Calculated properties

- In4GaAlSb6 (P3m1): RPBE calculated VBM–CBM gap 0.0 eV
- Mg5Cd3S8 (P-4), -0.5% uniaxial strain along [100]: DFT (PBEsol) calculated VBM–CBM gap 2.4 eV
- SnPbY2O6 (R-3, rhombohedral): HSEsol calculated VBM–CBM gap 4.3 eV
- W3MoSe8 (Pmm2), -1.6% uniaxial strain along [100]: HSE06@PBE calculated VBM–CBM gap 1.4 eV
- CaCNSb (R3m, rhombohedral), at 0.5 GPa: DFT (PBEsol) calculated VBM–CBM gap 0.2 eV
- In2AlSb3 (P3m1), +2% uniaxial strain along [11-20], other dimensions held: PBE0 calculated VBM–CBM gap 1.6 eV
- NbTaNa2O6 (P4/mmm, tetragonal), -3% biaxial strain in the (001) plane: PBE0@PBE calculated VBM–CBM gap 4.4 eV
- Al2BiLaO6 (P-3m1, trigonal): HSE06@PBE calculated VBM–CBM gap 3.3 eV
- AlGaSc4As6 (P3m1, trigonal), on the lattice of In4GaAlAs6: r2SCAN meta-GGA calculated VBM–CBM gap 1.2 eV
- magnesium telluride (F-43m, cubic), at 3 GPa: DFT (PBEsol) calculated VBM–CBM gap 2.6 eV [measured: MgTe (F-43m) at ambient pressure: band gap 3.6 eV]
- GeSiO4 (P2_1, monoclinic), +0.75% biaxial strain in the (001) plane: DFT (PBEsol) calculated VBM–CBM gap 3.9 eV
- Cd4SeTe3 (Pmm2, orthorhombic), -3% biaxial strain in the (100) plane: DFT (PBEsol) calculated VBM–CBM gap 0.5 eV
- Sn5Si7 (P3m1, trigonal), +1.6% biaxial strain in the (10-10) plane, other dimensions held: HSE06 hybrid DFT calculated VBM–CBM gap 0.3 eV
- SnCdMg2Se4 (Pmm2, orthorhombic): rev-vdW-DF2 calculated VBM–CBM gap 0.0 eV
- W2VN3 (R32, rhombohedral), +2.4% biaxial strain in the (0001) plane: DFT (PBE) calculated VBM–CBM gap 0.0 eV
- Sn3TaSe8 (P2/m, monoclinic), -0.5% biaxial strain in the (010) plane: DFT-LDA calculated VBM–CBM gap 0.0 eV